First-principles data

| compound | space group | case | expt. | functional | remark | result |
|---|---|---|---|---|---|---|
| CrSi2 | P6422 | - | volume = 12.02 Å³/atom (diffraction) | PBE | - | V/N 12 Å³/atom |
| TiMoN (titanium molybdenum nitride) | No. 14 | - | - | PBE | - | density of states within about 0.4 eV of the Fermi energy 0.657 states/eV per atom; Hill shear modulus 89.24 GPa; Young's modulus (Voigt–Reuss–Hill average) 233.6 GPa; highest Γ-point phonon frequency of the simulation cell 635.5 cm⁻¹; Poisson's ratio ν_H in the Hill approximation 0.309; longitudinal sound velocity v_l (polycrystalline) 6.718 km s⁻¹ |
| LaLuAl₂O₆ (lanthanum lutetium aluminum oxide) | No. 121 | +3.6% [001] uniaxial strain | - | PBE+D3(BJ) | - | hole effective mass m_h* harmonically averaged over directions 0.933 mₑ |
| beta-SbO₂ | - | -0.8% [001] uniaxial strain | - | PBEsol+D3(BJ) | doubtful | hole effective mass m_h* harmonically averaged over directions 1.023 mₑ |
| LiPt7 | Fm-3m | +0.8% uniaxial strain along [110] | unstrained LiPt7 (Fm-3m): volume = 14.41 Å³/atom (diffraction) | PET-OMat-S (machine-learned potential) | - | V/N 15 Å³/atom |
| GeTi₂O₆ | No. 21 | - | - | PBEsol | - | formation enthalpy -2.6 eV atom⁻¹ |
| α-Sr₃P₂O₈ | - | - | - | mBJ | - | hole effective mass m_h* harmonically averaged over directions 2.411 mₑ |
| WTe₂ (tungsten telluride) | No. 31 | [010]–[100] shear strain: +1.5% | - | r2SCAN+D3(BJ) | - | density of states within about 0.4 eV of the Fermi energy 0.245 states/eV per atom |
| intermetallic Co₃Au | No. 221 | - | - | PBEsol | - | net spin moment 1.3 μ_B/atom |
| high quartz (SiO₂) | - | +1% [11-20] uniaxial strain | unstrained SiO2 (P42/mnm): optical gap = 8.75 eV (single crystal, 290 K, optical absorption threshold) | PBE0@PBE | - | calculated direct band gap 8.499 eV |
| SrCuFeO₃ (strontium copper iron oxide) | No. 10 | - | - | PBE | - | density of states within about 0.4 eV of the Fermi energy 0.256 states/eV per atom; electron spin polarization in an energy window around E_F -79.58 %; largest on-site spin moment 2.823 μB |
| La₂TiFeO₆ (lanthanum titanium iron oxide) | No. 225 | - | - | vdW-DF-cx | - | density of states within about 0.2 eV of the Fermi energy 0.274 states/eV per atom; electron spin polarization in an energy window around E_F -99.45 %; largest on-site spin moment 3.527 μB |
| Al₂PCl | No. 187 | - | - | PBE | - | hole effective mass m_h* harmonically averaged over directions 0.802 mₑ |
| intermetallic CoPd | No. 166 | - | - | PBE | - | V/N 14 Å³/atom |
| InAlS₃ (indium aluminum sulfide) | No. 167 | - | - | HSE06@PBE | - | calculated direct band gap 2.010 eV |
| intermetallic Ti₂NbCo₈Cu | No. 25 | -1% (001) biaxial strain | - | r²SCAN | - | V/N 12 Å³/atom |
| ordered Hf₀.₅Zr₀.₂₅Ti₀.₂₅O₂ | No. 8 | -1.5% [001] uniaxial strain | - | PBE | - | electron band mass 1.04 mₑ |
| PbO (lead oxide) | No. 225 | - | PbO (tetragonal, P4/nmm): density = 9.43 g/cm³ (phase obtained by shock compression) | LDA | - | volumetric mass density 11.05 g/cc; mean nearest-neighbor separation 2.560 Å; lattice parameter along the a axis 5.120 Å; mean Pb-site bond distance (CN = 6) 2.560 Å |
| Cs4TlNbBr12 | R-3m | - | - | HSE06@PBE | - | calculated direct band gap 2.024 eV |
| PbMoO₅ (lead molybdenum oxide) | No. 38 | - | - | PET-OMAD-S (machine-learned potential) | without LO-TO splitting | highest-frequency Γ mode without LO–TO splitting 884 cm⁻¹ |
| BaAl2SnO6 | P4/mmm | - | - | rigid-ion Morse (force field) | without LO-TO splitting | highest-frequency Γ mode without LO–TO splitting 847 cm⁻¹ |
| ZnSiO₃ | No. 72 | - | - | PBE | - | longest center-to-vertex distance in the O coordination polyhedron 1.641 Å |
| LuLaIr₆B₄ (lutetium lanthanum iridium boride) | No. 191 | +3% [0001] uniaxial strain | - | SCAN | - | calculated band gap E_g 0.0 eV |
| CsPbSnBr₅ (cesium lead tin bromide) | No. 69 | - | - | MACE-MPA-0 (machine-learned potential) | without LO-TO splitting | highest-frequency Γ mode without LO–TO splitting 164 cm⁻¹ |